We ran HSE06 on calcium metaniobate (space group Pbcn, no. 60) and found that its computed band gap is 5.47 eV.

When calcium peroxide (space group P2/c, no. 13) is calculated with r2SCAN, the volume is 12.4 Å^3/atom.

When orthorhombic dicobalt silicide is calculated with r2SCAN, the spontaneous magnetization is 0.57 T, the abs((N_↑ − N_↓)/(N_↑ + N_↓)) at EF is 29 % and the ferromagnetic stabilization energy relative to the lowest competing magnetic order is 16 meV per magnetic atom.

We ran r2SCAN on BaSbO3 (space group C2/c, no. 15) and found that its volume is 15.4 Å^3/atom.

When vanadyl molybdate (space group P4/n, no. 85) is calculated with r2SCAN+U, the maximum magnetic moment on an individual atom is 0.69 μ_B, the spontaneous magnetization is 0.00 T and the ferromagnetic stabilization energy relative to the lowest competing magnetic order is -7 meV per magnetic atom. In the lab, VMoO5 (P4/n) shows an ordered moment of 0.41 μB (for V, 2 K, neutron powder diffraction).

We ran r2SCAN on EuMn2GeSi (space group I4mm) and found that its maximum magnetic moment on an individual atom is 6.75 μ_B, its abs((N_↑ − N_↓)/(N_↑ + N_↓)) at EF is 30 % and its ferromagnetic stabilization energy relative to the lowest competing magnetic order is -122 meV per magnetic atom.

When manganese(III) sulfate (space group R-3, no. 148) is calculated with r2SCAN, the maximum magnetic moment on an individual atom is 4.11 μ_B, the spontaneous magnetization is 0.00 T and the ferromagnetic stabilization energy relative to the lowest competing magnetic order is -12.1 meV per magnetic atom.

We ran HSE06 on IrAsBr (space group P-3m1) and found that its computed band gap is 1.92 eV.

We ran r2SCAN on Li2Er3Rh5 (space group R-3m, no. 166) and found that its mass per unit volume is 10.23 g/cm^3 and its Fermi-level density of states is 0.538 per eV per atom.

We ran r2SCAN on ThPtAsN (space group P4/nmm, no. 129) and found that its elastic bulk modulus is 106 GPa, its G is 29 GPa and its E-modulus is 79 GPa.

We ran r2SCAN+rVV10 on KBeH3 (space group Pnma, no. 62) and found that its volume is 12.8 Å^3/atom. In experiments on KBeH3 (P21/c), the volume is 16.82 Å³/atom (diffraction).

We ran r2SCAN on KLaMn4As4 (space group P4/mmm, no. 123) and found that its maximum magnetic moment on an individual atom is 3.81 μ_B, its spontaneous magnetization is 0.00 T, its abs((N_↑ − N_↓)/(N_↑ + N_↓)) at EF is 0.0 % and its ferromagnetic stabilization energy relative to the lowest competing magnetic order is -346 meV per magnetic atom.

When MnF3 (space group P21/c) is calculated with r2SCAN+U, the formation energy from the elements is -2.77 eV per atom. Experimentally, MnF3 (C2/c) has a formation enthalpy of -1071.1 kJ/mol (298 K).

When technetium tetrafluoride (space group Fdd2, no. 43) is calculated with r2SCAN, the formation energy from the elements is -2.38 eV per atom.

When BaSrI4 (space group P2/m, no. 10) is calculated with HSE06, the computed minimum vertical gap between the valence and conduction bands is 4.43 eV.

When Cs2Sc3F11 (space group Pmmm, no. 47) is calculated with r2SCAN, the net magnetization is 0.00 μB per atom.

We ran r2SCAN+U on CoO(OH) (space group Pnma) (no spin) and found that its bulk modulus is 168 GPa.

When cadmium chromium selenide spinel is calculated with PBE, the volume is 22.9 Å^3/atom. Measurements on CdCr2Se4 (Fd-3m) find a volume of 22.07 Å³/atom (diffraction).

We ran r2SCAN on LiNi3H5 (space group Cmcm, no. 63) and found that its volume is 6.4 Å^3/atom.

When LiMn4GaSe6 (space group P63, no. 173) is calculated with r2SCAN, the net magnetization is 0.00 μB per atom.

We ran r2SCAN on chalcopyrite silver indium telluride and found that its mass per unit volume is 5.82 g/cm^3, its formation energy with respect to competing phases is -42 meV atom⁻¹ and its cohesion energy is 2.83 eV per atom. Measurements on it find a density of 6.12 g/cm³ (chalcopyrite, X-ray) and a cohesive energy of 2.68 eV per atom (heat of atomization).

When Sc2TiRh4Be (space group P4/mmm, no. 123) (spin-unpolarized) is calculated with r2SCAN, the computed band gap is 0.00 eV.

We ran r2SCAN+rVV10 on aluminum arsenide (space group Pbam, no. 55) and found that its computed band gap is 1.99 eV. Experiment gives AlAs (phase not stated) a band gap of 2.24 eV (4 K).

When Cr5O12 (space group Fmm2, no. 42) is calculated with r2SCAN+rVV10, the G is 36 GPa and the E-modulus is 83 GPa.

We ran r2SCAN on VZn6 (space group C2/m, no. 12) and found that its formation energy from the elements is 0.02 eV per atom.

We ran r2SCAN+rVV10 on LiOsWO6 (space group P21/c, no. 14) and found that its volume is 10.3 Å^3/atom.

We ran PBE on CaLu2O4 (space group Cmcm, no. 63) and found that its computed minimum vertical gap between the valence and conduction bands is 3.29 eV.

When TaNF (space group Pmmn) is calculated with r2SCAN, the volume is 13.1 Å^3/atom.

When K2(OH)Br (space group P21/m) is calculated with r2SCAN, the G is 10 GPa and the E-modulus is 25 GPa.

We ran PBE on YScAl2O6 (space group C2/c, no. 15) and found that its formation energy from the elements is -3.29 eV per atom.

We ran PBE on La3HgN (space group Pm-3m, no. 221) and found that its mass per unit volume is 7.85 g/cm^3, its formation energy with respect to competing phases is -58 meV atom⁻¹, its cohesion energy is 4.41 eV per atom and its Fermi-level density of states is 0.84 per eV per atom.

When rhabdophane-type lanthanum phosphate is calculated with r2SCAN+rVV10, the formation energy from the elements is -3.29 eV per atom. Experimentally, LaPO4 (monoclinic, P21/c) has a formation enthalpy of -1912.5 kJ/mol, or -3.3036 eV/atom (298 K).